According to r²SCAN, Mo2SeTe3 (P21/m) (remark: doubtful: it includes the strain energy of another functional's geometry) has a heat of formation of -0.41 eV atom⁻¹.

According to r²SCAN, a Ti substitutional on W (Ti(W)) (site 1 of 3) in TaW3GeSi7 (Cm) (11.1% Ti doping) has a N(E) within ~0.4 eV of EF of 0.221 states/eV per atom.

According to SevenNet-l3i5 (machine-learned potential), Ta2O5 (tantalum oxide) (Pmmn) has a heat of formation of -2.84 eV atom⁻¹. As measured, Ta2O5 (β, orthorhombic) has a formation enthalpy of -2047.3 kJ/mol.

At the LDA level, Nb2GaC (P63/mmc) shows a lattice constant a of 3.094 Å and a lattice constant c of 13.33 Å. Experimentally, Nb2GaC (P63/mmc) has a = 3.13, c = 13.56 Å (powder).

At the PBEsol level, a Zn substitutional on Co (Zn(Co)) in L11 CoPt (R-3m) (25% Zn doping) shows a N(E) within ~0.4 eV of EF of 1.131 states/eV per atom, a DOS spin polarization near EF of -56.10 %, a total magnetization of the cell of 5.737 μB and a maximum site-projected spin moment of 1.741 μB.

At the rev-vdW-DF2 level, a two-dimensional structure of MoReS4 (molybdenum rhenium sulfide) (Pmmn) (2L) shows an energy of cleavage of 0.54 J/m2.

At the revPBE level, the (001) surface of LiH (Fm-3m) (16.1 Å film) (remark: doubtful: it includes the strain energy of another functional's geometry) shows a surface energy σ of 0.23 J/m2.

According to PBEsol, ordered Sn0.5Si0.25Ge0.25O2 (Immm) has a me* of 0.24 m_0.